compound	space group	system	measured	theory	remark	result
PbNaO2	P4/mmm	-	-	DFT-LDA	-	near-Fermi-level density of states (DOS, window half-width ≈ 0.2 eV) 0.180 states/eV per atom; average electron speed at the Fermi level 7.597 10⁵ m/s
Re3B	Cmcm	at 12 GPa	-	PBE+rVV10L	-	near-Fermi-level density of states (DOS, window half-width ≈ 0.2 eV) 0.553 states/eV per atom
Ti2CuAl	P4/mmm	on the lattice of Pt2CuAl	-	r²SCAN	-	near-Fermi-level density of states (DOS, window half-width ≈ 0.2 eV) 1.014 states/eV per atom; average electron speed at the Fermi level 2.480 10⁵ m/s
Ag2Cu2Al	R3m	+1.6% biaxial strain in the (0001) plane, other dimensions held	-	GGA-PBE	-	near-Fermi-level density of states (DOS, window half-width ≈ 0.2 eV) 0.300 states/eV per atom
ordered TiSi0.75Ge0.25	P2/m	uniaxially strained by +1.5% along [100]	-	r²SCAN	-	near-Fermi-level density of states (DOS, window half-width ≈ 0.2 eV) 0.510 states/eV per atom
BaPbNb2O6	P4/mmm	-	-	GGA-PBEsol	-	near-Fermi-level density of states (DOS, window half-width ≈ 0.2 eV) 0.294 states/eV per atom
La2FeAlO6	Fm-3m	at 12 GPa	-	GGA-PBEsol	doubtful: the cells may be in different spin or electronic states, so their differences needn't come from the stated change	near-Fermi-level density of states (DOS, window half-width ≈ 0.2 eV) 0.419 states/eV per atom; spin polarization ratio near the Fermi energy -99.99 %; largest on-site spin moment 0.801 Bohr magnetons
Zn3TlPAs2	P-6m2	biaxially strained by +1% in the (0001) plane	-	GGA-PBEsol	-	near-Fermi-level density of states (DOS, window half-width ≈ 0.2 eV) 0.512 states/eV per atom; E_strained − E_unstrained 1.421 meV/atom
SnReS4	-	sheet	-	WC	doubtful	near-Fermi-level density of states (DOS, window half-width ≈ 0.2 eV) 0.171 states/eV per atom
Ag4CuInSn2	Pm	-2% biaxial strain in the (010) plane	-	GGA-PBEsol	-	near-Fermi-level density of states (DOS, window half-width ≈ 0.2 eV) 0.317 states/eV per atom; average in-plane normal stress (+ tensile, − compressive) -1.770 GPa
Ta2NbC2Si	I4mm	-	-	PW91	-	near-Fermi-level density of states (DOS, window half-width ≈ 0.2 eV) 0.283 states/eV per atom
NiPt	R-3m	-	Ni0.5Pt0.5 (alloy, Fm-3m): ordered moment 0.28 μB (for Ni, magnetic diffuse neutron scattering)	r²SCAN	-	near-Fermi-level density of states (DOS, window half-width ≈ 0.2 eV) 0.644 states/eV per atom; average electron speed at the Fermi level 5.457 10⁵ m/s; spin polarization ratio near the Fermi energy -47.18 %; largest on-site spin moment 0.946 Bohr magnetons
rhodplumsite (Rh3Pb2S2)	-	with the lattice vectors of Rh3Pb2Se2	-	r²SCAN	-	near-Fermi-level density of states (DOS, window half-width ≈ 0.2 eV) 0.420 states/eV per atom
PdCo3	R-3m	biaxially strained by -0.75% in the (0001) plane	-	rSCAN	-	near-Fermi-level density of states (DOS, window half-width ≈ 0.2 eV) 0.913 states/eV per atom; average electron speed at the Fermi level 3.386 10⁵ m/s; spin polarization ratio near the Fermi energy -69.51 %; largest on-site spin moment 1.995 Bohr magnetons
MgGdFe4	F-43m	-	-	GGA-PBEsol	not the ground state	near-Fermi-level density of states (DOS, window half-width ≈ 0.2 eV) 1.150 states/eV per atom; spin polarization ratio near the Fermi energy -29.74 %; largest on-site spin moment 6.696 Bohr magnetons
Ta5VC4	P-3m1	-	-	LAK	-	near-Fermi-level density of states (DOS, window half-width ≈ 0.2 eV) 0.577 states/eV per atom